First-principles data

Q: What does PBEsol give for a (001) film of ScS (about 8 Å thick, with In for the outermost Sc)?
A: The computed VBM–CBM gap is 0.00 eV.

Q: What does PBE give for the (10-10) NiAs-type FeTe surface (7.1 Å film)?
A: The mean nearest-neighbour (NN) spacing is 2.543 angstrom, the film thickness t from the outermost nuclear positions is 6.011 angstrom and the minimum distance between any two atoms is 2.402 angstrom.

Q: What does MACE-MPA-0 (machine-learned potential) give for In2PSb in R3m?
A: The formation energy from the elements is -0.12 eV per atom.

Q: What does PBE give for the (001) rocksalt YO surface (12.1 Å film)?
A: The work function is 2.63 eV.

Q: What does SevenNet-l3i5 (machine-learned potential) give for a neutral H interstitial in InHF2 in P4/mmm (32-atom cell, from the pure elements)?
A: The E_f is 2.43 eV.

Task: estimate the PBEsol result for Pd1 Pt1 Si2 in Pmc2_1, #26.
Answer: mean density of states in a window of roughly ±0.4 eV centred on EF 0.249 states/eV per atom, modulus of rigidity (Hill average) 73.48 GPa, isotropic Young's modulus in the Voigt–Reuss–Hill (VRH) scheme 194.5 GPa and polycrystalline Poisson's ratio ν (Hill average) 0.323

Q: What does PBE give for the (110) Al1 Co1 Mn1 Si1 surface in F-43m, #216 (7.9 Å film) (remark: doubtful)?
A: The mean density of states in a window of roughly ±0.2 eV centred on EF is 1.143 states/eV per atom.

Q: What does PET-MAD-S 1.6 (machine-learned potential) give for Pb incorporated on the Hf sublattice in C1 Hf1 N1 Ti1 in R3m, #160 (1 in 7)?
A: The substitutional energy is 7.80 eV.

Q: What does PBE give for Al1 In1 N1 Sb1 in R3m, #160?
A: The atomic volume is 22.3 Å³/atom.

Q: What does r²SCAN+rVV10 give for the (010) As4 Ru1 surface in P2_1/c, #14 (5.1 Å film) (remark: doubtful: it includes the strain energy of another functional's geometry)?
A: The γ_surf is 1.03 J/m^2.

Q: What does PBEsol give for B2 CoAl in Pm-3m?
A: The mean density of states in a window of roughly ±0.2 eV centred on EF is 0.418 states/eV per atom and the mean carrier speed at the Fermi energy is 3.232 10⁵ m/s.

Task: estimate the PBEsol result for Au1 Bi2 Pd1 Sn6 in P2, #3.
Answer: minimum distance between any two atoms 2.760 angstrom

Task: estimate the r2SCAN result for Ge1 Hg4 Se8 Ti1 in C2, #5.
Answer: atomic volume 27.7 Å³/atom

Q: What does PBE give for the (11-20) As1 Ga3 P2 surface in P3m1, #156 (3.9 Å film)?
A: The electron affinity is 3.69 eV.

Task: estimate the r2SCAN result for the (010) marcasite-type OsP2 surface (11.8 Å film).
Answer: ionisation energy 5.55 eV

Q: What does PBE give for Ag incorporated on the Au sublattice (next to 2 Au, 3 In and 4 Sn) in Au4 In3 Sn1 in Pmm2, #25 (6.25% Ag)?
A: The mean density of states in a window of roughly ±0.4 eV centred on EF is 0.344 states/eV per atom.

Task: estimate the PBEsol result for ordered Hf0.5Zr0.5O2 in I4_1/a, #88 (remark: doubtful: it includes the strain energy of another functional's geometry).
Answer: energy of mixing ΔE_mix (reference states: ZrO2 and HfO2, both in space group P42/nmc) 0.436 meV per atom

Q: What does HSEsol give for CaV2O6 in C2/m?
A: The computed smallest direct gap is 4.314 eV.

Task: estimate the PBEsol result for the (110) zincblende SnC surface in F-43m, #216 (7.1 Å film, hydrogen-capped).
Answer: ionisation energy 4.57 eV

Task: estimate the PET-OMAD-S (machine-learned potential) result for the (100) Ga1 Te2 Tl1 surface in I4/mcm, #140 (12.5 Å film).
Answer: γ_surf 0.17 J/m^2

In the lab, Ag2Te (P21/c) shows a = 8.162, b = 4.467, c = 8.973 Å (monoclinic beta phase, P21/c setting, on the paper's own axes) and a density of 8.318 g/cm³.
Q: What does PBEsol give for beta-Ag2Te in P21/c?
A: The cell length a is 7.831 angstrom, the lattice parameter b is 4.405 angstrom, the c-axis lattice parameter is 8.985 angstrom, the crystal density is 8.710 g/cc, the mean nearest-neighbour (NN) spacing is 2.823 angstrom and the angle β between the conventional lattice vectors a and c is 122.4 deg.

Q: What does mBJ give for SnGe2SiO8 in C2?
A: The hole effective mass (harmonic mean over directions) is 4.342 m_0.

Task: estimate the PBEsol result for Fe5Ni2 in C2/m.
Answer: mean density of states in a window of roughly ±0.2 eV centred on EF 1.052 states/eV per atom, electron spin polarization in an energy window around EF -18.10 % and highest spin moment of any atom 2.371 μB

Q: What does LDA give for the (110) B2 CoFe surface in Pm-3m, #221 (11.9 Å film)?
A: The work function is 4.95 eV.